Formula  Space group  System  Theory  Remark  Result  measured
As2FeLi2MnO8  Pmc21  -  WC  not the ground state; doubtful: it includes the strain energy of another functional's geometry  heat of formation -1.4 eV/atom  -
SSe3Te2Zn6  C2  -  PBEsol  -  m_h* (harmonic average over directions) 0.227 m₀; energy of mixing ΔE_mix (reference states: Zn2SSe and Zn2TeSe, both in space group P-4m2) 4.958 meV atom⁻¹  -
Au4Ti  I4/m  (110) face, film thickness 9.1 Å  LDA  doubtful: it includes the strain energy of another functional's geometry  E_surf 1.7 J/m²  -
Li2TaNbO6  R-3  -  r²SCAN  doubtful: it includes the strain energy of another functional's geometry  energy of mixing ΔE_mix (reference states: LiNbO3 and LiTaO3, both in space group R-3c) -1.858 meV atom⁻¹  -
ClFPb  P63/mmc  -  r²SCAN  -  computed E_g (direct) 3.950 eV  ClFPb (P4/nmm): band gap 5.2 eV (single crystal, reflection spectroscopy)
C2NbZr  R-3m  (11-20) face, film thickness 8.0 Å  PBEsol  -  WF 3.6 eV  -
MoNbS2Se2  P3m1  neutral S monovacancy (next to 3 Nb), 24-atom supercell, elemental reference states  PBE+D3(BJ)  -  energy of formation 3.0 eV  -
wurtzite BP  P63mc  (10-10) face, film thickness 13.9 Å  r²SCAN  -  VBM depth below vacuum 5.1 eV  -